tetragonal TaW$_7$ (space group P4/mmm) (+1% (100) biaxial strain) was studied in EAM (force field), where its volume equals 16 Å³ per atom. Experimentally, Ta (P-421m) has a volume of 18.34 Å³/atom (diffraction). Ta (space group Pm-3n) was studied in EAM (force field), where its volume equals 19 Å³ per atom. Within GFN1-xTB (tight binding), Pb6SSeTe4 (space group Cm) (-1% isotropic strain within the (100) plane) is found to have a volume of 28 Å³ per atom. Within WC, orthorhombic Ti$_6$MoAl$_5$ (space group Cmmm) is found to have a volume of 16 Å³ per atom. CdGeAl2O5 (space group P3m1) was studied in rev-vdW-DF2, where its volume equals 11 Å³ per atom. cubic CoInSn (space group F$\bar{4}$3m) was studied in r²SCAN, where its volume equals 19 Å³ per atom. Within MACE-MPA-0+D3(BJ) (machine-learned potential), trigonal ordered In$_{0.625}$Ga$_{0.375}$Te$_{0.5}$Se$_{0.5}$ (space group P3m1) (-1.5% (0001) biaxial strain) is found to have a volume of 30 Å³ per atom. Within rVV10, C16H15 (space group P-1) (at 2 GPa) is found to have a volume of 8 Å³ per atom. orthorhombic Si$_2$CP$_4$ (space group Aea2) was studied in PET-MAD-S 1.6 (machine-learned potential), where its volume equals 21 Å³ per atom. orthorhombic ordered NaZn$_{1.5}$Cd$_{2.5}$PAs$_2$ (space group Fmm2) was studied in r²SCAN, where its volume equals 23 Å³ per atom. tetragonal Ca$_3$NiN$_2$O (space group P4/mmm) was studied in SOGGA (remark: not the ground state), where its volume equals 14 Å³ per atom. Within r²SCAN, tetragonal Pb$_2$Ca$_2$SbBiSe (space group I4mm) is found to have a volume of 34 Å³ per atom.